## SnSi6C (P-42m, #111)
DFT-PBEsol results
mean atomic volume: 18.5 Å³ per atom

## CrB-type YGe (Cmcm), +0.8% biaxial strain in the (001) plane
DFT-PBEsol results
mean atomic volume: 22.3 Å³ per atom

## Sc2ZnAl3 (P6_3/mmc, #194)
PET-OMAD-S (machine-learned potential) results
mean atomic volume: 17.4 Å³ per atom

## AgAlO2 (Pna2_1, #33), under biaxial strain of -1.2% in the (001) plane
DFT-r2SCAN results
mean atomic volume: 12.6 Å³ per atom
experiment: unstrained AgAlO2 (Pna21): volume 12.73 Å³/atom (diffraction)

## KTlO2 (P6_3/mmc, #194)
DFT-PBEsol results
mean atomic volume: 15.6 Å³ per atom

## ordered W0.5Mo0.5Pt2 (P4/mmm, #123), +1.6% [001] uniaxial strain
DFT-r2SCAN results
mean atomic volume: 15.4 Å³ per atom

## CaHfPt2Al (I-4m2)
DFT-PBEsol results
mean atomic volume: 20.3 Å³ per atom

## BePb3Sn2Te6 (C2/m, #12)
PET-OMAD-S (machine-learned potential) results
mean atomic volume: 30.1 Å³ per atom